Cd4TeSe3 (space group Pmm2)
functional: hybrid DFT (HSE06)
calculated least direct gap: 1.24 eV
calculated band gap with spin-orbit coupling: 1.09 eV
density: 5.55 g/cm³
energy above competing phases: 10 meV/atom

MgIn2GeN4 (space group I-42m, No. 121)
functional: hybrid DFT (HSE06)
calculated least direct gap: 1.95 eV

Cu2CdIn2Se5 (space group Cm, No. 8)
functional: hybrid DFT (HSE06)
calculated least direct gap: 0.57 eV
calculated band gap with spin-orbit coupling: 0.54 eV

BiS2 (space group C2/m, No. 12)
functional: HSE06+D3
calculated least direct gap: 1.85 eV
calculated band gap with spin-orbit coupling: 1.23 eV
density: 6.73 g/cm³
energy above competing phases: 3 meV/atom
experimental value: optical gap 1.1 eV (at an unstated temperature, by UV-Vis-NIR spectroscopy)

Ga4GeSb2Te (space group I-42m, No. 121)
functional: hybrid DFT (HSE06)
calculated least direct gap: 0.90 eV
calculated band gap with spin-orbit coupling: 0.68 eV

NaBaGaS3 (space group Pnma, No. 62)
functional: hybrid DFT (HSE06)
calculated least direct gap: 3.62 eV
density: 3.56 g/cm³
energy above competing phases: -25 meV/atom

K2SeO3 (space group P-3, No. 147)
functional: hybrid DFT (HSE06)
calculated least direct gap: 5.99 eV
calculated band gap with spin-orbit coupling: 5.73 eV

ScAlCO (space group P63mc, No. 186)
functional: hybrid DFT (HSE06)
calculated least direct gap: 3.45 eV